Computed values

PW91 gives an isolated sheet of monoclinic Hf₃SSe₇Zr (#8) (2 layers) a calculated band gap of 0.31 eV. LDA gives a (112̄0)-oriented rhombohedral AlGaO₃ surface (#161) (9.7 Å film) a calculated band gap of 2.38 eV. In experiments on AlGaO3 (alloy, R-3c), the band gap is 6.45 eV (film, XPS energy-loss onset). AM05 gives a neutral vacant I site (site 2 of 2) in orthorhombic I₃PbTl (#63) (30-atom cell, from the pure elements) (remark: doubtful: it includes the strain energy of another functional's geometry) a formation energy of 2.31 eV. PBEsol predicts that a (110)-oriented cubic PtSiZr surface (#216) (4.3 Å film) has a surface energy of 2.09 J/m2. PW91 gives a (112̄0)-oriented O3-type CoNaO₂ surface (8.8 Å film) an ionization potential of 3.40 eV. PBEsol predicts that a neutral vacant C site in AlCZr₂ MAX phase (32-atom cell) has a density of states within about 0.4 eV of the Fermi level of 0.495 states/eV per atom. WC predicts that substitutional Ge on the B site (site 4 of 4) in monoclinic B₆NP₅ (#8) (1 in 24) has a calculated widest gap near the Fermi level of 1.018 eV and a calculated gap between filled and empty levels of 0.000 eV. WC gives rhombohedral Cu₆Zn (#166) a density of states within about 0.2 eV of the Fermi level of 0.274 states/eV per atom. LDA gives a (010)-oriented monoclinic Al₃Ga₂P₅ surface (#8) (3.9 Å film) (remark: doubtful: it includes the strain energy of another functional's geometry) a surface energy of 0.85 J/m2. LDA gives an isolated sheet of rhombohedral GeO₃Ti (#148) (1 layer) a cleavage energy of 0.21 J/m2. PBEsol predicts that a (100)-oriented tetragonal AsLiSiZr surface (#129) (5.4 Å film) has a work function of 4.15 eV. r2SCAN+D3(BJ) gives a (101̄0)-oriented trigonal MoN₂W surface (#164) (4.9 Å film) a work function of 4.61 eV. PBE gives hexagonal AgAsSr (#194) (remark: doubtful: it includes the strain energy of another functional's geometry) a formation energy of -0.78 eV/atom. PBEsol gives a (100)-oriented tetragonal ClOY surface (9.8 Å film) a surface energy of 0.94 J/m2. r2SCAN gives a (001)-oriented orthorhombic CNNb₂ surface (#59) (18.8 Å film) (remark: doubtful: it includes the strain energy of another functional's geometry) a surface energy of 1.92 J/m2. r2SCAN gives substitutional Sn on the Mg site (16-fold site) in cubic Al₁₂Mg₁₆Sc (#217) (1 in 16) a density of states within about 0.4 eV of the Fermi level of 0.377 states/eV per atom.